DFT results

Compound	Symmetry	Method	Result	measured
Ba$_3$(BO$_3$)As	P6$_3$/mmc	phonons at Γ and the response to a field (r2SCAN+rVV10)	static relative permittivity supplied to AMSET 13.5; effective POP energy 31 meV	-
Sc$_3$Ru$_2$Au	P4/mmm	Meep, on r2SCAN	365 nm extinction ratio as a wire-grid polarizer 31.8 dB; pass-axis transmittance of the wire grid at 365 nm 64 %	-
MgBePb$_2$As$_4$	I$\bar{4}$	r2SCAN+rVV10	shear elastic modulus 27 GPa; elastic modulus 70 GPa	-
corundum-type Lu$_2$S$_3$	-	HSE06	E$_{form}$ -2.23 eV per atom	-
InGa2N3	Cmc21	ensemble Monte Carlo (on r2SCAN's valleys corrected by HSE06)	mean electron velocity over the first 50 nm of travel (E = 300 kV/cm) 4.52 10⁷ cm/s; electron drift velocity at 300 kV/cm 2.18 10⁷ cm/s	-
Zn$_3$Ni$_4$Sb$_2$O$_{12}$	C2/c	r2SCAN+U	V/N 11.1 Å^3/atom	-
Cu$_2$NiSiO$_5$	C2/c	r2SCAN+U	D$_{calc}$ 5.14 g/cm^3; energy above the convex hull of competing phases 243 meV/atom; electronic DOS g(E$_F$) 0.23 per eV per atom	-
SrAl(BO$_3$)F$_2$	P$\bar{6}$2c	r2SCAN	V/N 11.0 Å^3/atom	-
Y2PdSb2	P63mc	r2SCAN+rVV10	magnetic moment 0.00 μ_B/atom	-
HgAl$_2$S$_4$	I$\bar{4}$	AFQMC on the volume (with the RPA's size correction and r2SCAN's curve)	V$_{AFQMC}$ 22.16 Å^3/atom; bulk modulus from auxiliary-field quantum Monte Carlo 45 GPa	volume 22.07 Å³/atom (diffraction)
ScAsO$_4$	I4$_1$/a	r2SCAN	ion-clamped dielectric constant 4.24; lowest optical phonon frequency at Γ 185 cm^-1; max. Gamma-point phonon frequency (incl. LO/TO splitting) 890 cm^-1; average polar-mode frequency ⟨ω⟩ 275 cm^-1	-
CdGaSbS	R3m	r2SCAN's bands fitted to HSE06's (with spin-orbit coupling)	E$_g$ of the adopted band structure in HSE06 with spin-orbit interaction 0.68 eV	-